Compound, Space group, System, Method, Average volume per atom [Å3/atom], expt.
Mg6ZrS8, #65, -, HSE06, 18.8, -
CuAu-I Ga0.5Al0.5As, -, -, r²SCAN, 22.8, -
MgBeTi2V2O8, C2221, -, r2SCAN+U, 9.9, -
o-lutetium manganite, -, -, r2SCAN+U, 11.0, LuMnO3 (P63cm): volume = 12.04 Å³/atom (diffraction)
lithium aluminium oxide, #33, -, r²SCAN, 10.1, LiAlO2 (P41212): volume = 10.52 Å³/atom (diffraction)
bismuth sesquioxide, #15, -, r2SCAN+rVV10, 17.2, Bi2O3 (P-421c): volume = 16.91 Å³/atom (diffraction)
Ru4GaGe3, P4/mmm, -, r2SCAN+rVV10, 13.4, -
Hg2Ge2O7, Fd-3m, -, r2SCAN+rVV10, 11.2, -
Sc2TiS5, #12, -, rev-vdW-DF2, 20.8, -
WB2S4, #160, -, r2SCAN+rVV10, 15.6, -
PtSiS, #29, -, HSE06, 16.1, -
Hg3VO4, P-3, -, r2SCAN+U, 36.1, -
SrCaHgSn, #129, -, r²SCAN, 30.1, -
Hf4C3, C2/m, -, r²SCAN, 14.2, -
Li6NiV2O6F3, #162, -, r2SCAN+U, 8.6, -
Pt4HgZn3, P4/mmm, -, r²SCAN, 15.0, -
SnSi4, R-3m, -, r²SCAN, 22.8, -
YRu2Si2, #139, -, r2SCAN+rVV10, 16.4, -
Tm11S14, P-1, -, r²SCAN, 22.2, -
BaY2ReIrH12, #160, -, r²SCAN, 11.4, -
monoclinic tungstia, #14, non-spin-polarized, r²SCAN, 13.3, WO3 (P21/c): volume = 13.24 Å³/atom (diffraction)
Lu4Pt3P4, #215, -, r2SCAN+rVV10, 20.4, -
Ni2MnS3, P-3m1, -, r²SCAN, 15.0, -
Zr2WSiS8, #149, -, r2SCAN+rVV10, 21.4, -